Computed values

r²SCAN+rVV10 run on K2Ca2SbP (P4mm) finished: volume = 35 Å³/atom
DFT (r2SCAN) run on Ba2Au6ZnGa (R-3m, No. 166) finished: volume = 24 Å³/atom
DFT (r2SCAN) run on BiMg2IrO8 (Cmmm, No. 65) finished: volume = 12 Å³/atom
DFT (r2SCAN) run on CrCoGe (Pnma, No. 62) finished: volume = 13 Å³/atom; vs experiment: CrCoGe (P63/mmc): volume = 12.43 Å³/atom (300 K, diffraction)
DFT (r2SCAN) run on ordered Hf0.5Ti0.5IrAs (Pm, No. 6) finished: volume = 18 Å³/atom
DFT (r2SCAN) run on TaZn2Ga (P4/mmm) finished: volume = 15 Å³/atom
r²SCAN+rVV10 run on C6H5NO4S (P21/c, No. 14) finished: volume = 10 Å³/atom; vs experiment: volume = 10.99 Å³/atom (190 K, diffraction)
DFT (r2SCAN) run on Sr2Rh2P (C2/c, No. 15) finished: volume = 22 Å³/atom
r²SCAN+rVV10 run on (H3O)2C2O2N8 (C2/m, No. 12) finished: volume = 9 Å³/atom; vs experiment: volume = 9.45 Å³/atom (173 K, diffraction)
r²SCAN+rVV10 run on K7Fe4Te8 (Cc, No. 9) finished: volume = 34 Å³/atom
DFT (r2SCAN) run on CoRhAs (P4/nmm, No. 129) finished: volume = 13 Å³/atom; vs experiment: CoRhAs (Pnma): volume = 12.99 Å³/atom (diffraction)
r²SCAN+rVV10 run on ordered Cs1.5K0.5PoO3 (P-3m1, No. 164) finished: volume = 25 Å³/atom
DFT (r2SCAN) run on Er4Ni13C4 (Cmmm, No. 65) finished: volume = 12 Å³/atom; vs experiment: volume = 12.86 Å³/atom (diffraction)
r²SCAN+U run on BiNiRhO6 (P42nm) finished: volume = 11 Å³/atom
r²SCAN+rVV10 run on C13H22N2O (P-1, No. 2) finished: volume = 8 Å³/atom
DFT (r2SCAN) run on RhNb3Se6 (P6322, No. 182) finished: volume = 20 Å³/atom
DFT (r2SCAN) run on Gd5Sn4 (Pnma, No. 62) finished: volume = 29 Å³/atom
DFT (r2SCAN) run on LiBaClF2 (Cmcm, No. 63) finished: volume = 18 Å³/atom
DFT (r2SCAN) run on orthorhombic dirubidium molybdate (Pnma, No. 62) finished: volume = 20 Å³/atom; vs experiment: Rb2MoO4 (C2/m): volume = 20.24 Å³/atom (diffraction)
r²SCAN+U run on Ba2Cu(PO4)2 (C2/m, No. 12) finished: volume = 16 Å³/atom
DFT (r2SCAN) run on NdOs2B2 (Fddd, No. 70) finished: volume = 15 Å³/atom
r²SCAN+rVV10 run on Na3Ba3AsP2 (P-62m, No. 189) finished: volume = 29 Å³/atom
DFT (r2SCAN) run on Mg4IrIn (C2/c, No. 15) finished: volume = 21 Å³/atom
r²SCAN+rVV10 run on PbUF7 (P-1) finished: volume = 14 Å³/atom